DFT results

Task: estimate the r²SCAN+U+rVV10 result for CoSb(PO4)2 (P-1).
Answer: atomic volume 12 Å³ per atom

Task: estimate the r2SCAN result for Sc5Ir2Ga5 (Immm).
Answer: atomic volume 18 Å³ per atom

Q: What does r²SCAN+U give for Mn3Cr(PO4)4 (P-1)?
A: The atomic volume is 11 Å³ per atom.

Task: estimate the r²SCAN+rVV10 result for La(CN2)Cl (P21/m).
Answer: atomic volume 16 Å³ per atom
In the lab, it shows a volume of 15.92 Å³/atom (diffraction).

Task: estimate the r²SCAN+U+rVV10 result for LiAlTiO4 (P4322).
Answer: atomic volume 10 Å³ per atom

Q: What does r²SCAN+U give for Ni4Nb2O9 (P-3c1)?
A: The atomic volume is 11 Å³ per atom.
Experiment gives Ni4Nb2O9 (Pbcn) a volume of 10.57 Å³/atom (diffraction).

Task: estimate the r2SCAN result for YMo2Fe5Co5 (P-1).
Answer: atomic volume 13 Å³ per atom

Q: What does r2SCAN give for Ti2GeSi (P21/m)?
A: The atomic volume is 15 Å³ per atom.

Q: What does r2SCAN give for AgCu2PS4 (I-42m)?
A: The atomic volume is 18 Å³ per atom.

Task: estimate the r2SCAN result for HgCr2O4 (Fd-3m).
Answer: atomic volume 12 Å³ per atom
In the lab, it shows a volume of 11.53 Å³/atom (293 K, diffraction).

Q: What does r2SCAN give for Hf8N5 (P-4m2)?
A: The atomic volume is 14 Å³ per atom.

Q: What does r2SCAN give for modified spinel Mg2SiO4?
A: The atomic volume is 10 Å³ per atom.
Measurements on Mg2SiO4 (Imma) find a volume of 9.63 Å³/atom (diffraction).

Task: estimate the optB88-vdW result for Ti2FeSi2 (C2/m).
Answer: atomic volume 14 Å³ per atom

Q: What does HSE06 give for Sc7Au2Te2 (Imm2)?
A: The atomic volume is 23 Å³ per atom.

Task: estimate the r2SCAN result for Y2FeSbO7 (Imma).
Answer: atomic volume 12 Å³ per atom

Task: estimate the r²SCAN+rVV10 result for Hg3BeSe4 (I-42m).
Answer: atomic volume 25 Å³ per atom

Task: estimate the r2SCAN result for Ho3PS2 (Immm).
Answer: atomic volume 21 Å³ per atom

Task: estimate the r²SCAN+rVV10 result for Ge3Te2Se (P-3m1).
Answer: atomic volume 25 Å³ per atom

Q: What does r2SCAN give for HfRhP (Pnma)?
A: The atomic volume is 15 Å³ per atom.

Q: What does r2SCAN give for LaOsSi3 (I4mm)?
A: The atomic volume is 18 Å³ per atom.

Task: estimate the r2SCAN result for BiRhS (P213).
Answer: atomic volume 20 Å³ per atom

Task: estimate the r²SCAN+rVV10 result for Ac3Bi2Te (Immm).
Answer: atomic volume 39 Å³ per atom

Q: What does r²SCAN+rVV10 give for Ti2ReHg (Fm-3m)?
A: The atomic volume is 16 Å³ per atom.

Task: estimate the r2SCAN result for MgPtSn2 (Cmcm).
Answer: atomic volume 21 Å³ per atom

Q: What does HSE06 give for MgZrN2 (R-3m)?
A: The atomic volume is 11 Å³ per atom.

Q: What does r²SCAN+rVV10 give for CsNdHgSe3 (Cmcm)?
A: The atomic volume is 32 Å³ per atom.
In experiments on CsNdHgSe3 (Cmcm), the volume is 31.80 Å³/atom (153 K, diffraction).

Task: estimate the r2SCAN result for zircon-type ThSiO4.
Answer: atomic volume 13 Å³ per atom
Experiment gives it a volume of 13.45 Å³/atom (diffraction).

Q: What does r2SCAN give for ZrMnPt6 (Fm-3m)?
A: The atomic volume is 16 Å³ per atom.

Task: estimate the r2SCAN result for Pd3Se8 (R-3).
Answer: atomic volume 22 Å³ per atom

Task: estimate the r2SCAN result for LaPd2O4 (I41/a).
Answer: atomic volume 13 Å³ per atom

Task: estimate the r²SCAN+U result for La4MgMo2O12 (P-1).
Answer: atomic volume 14 Å³ per atom

Task: estimate the r²SCAN+rVV10 result for CdAlSbSe (I212121).
Answer: atomic volume 29 Å³ per atom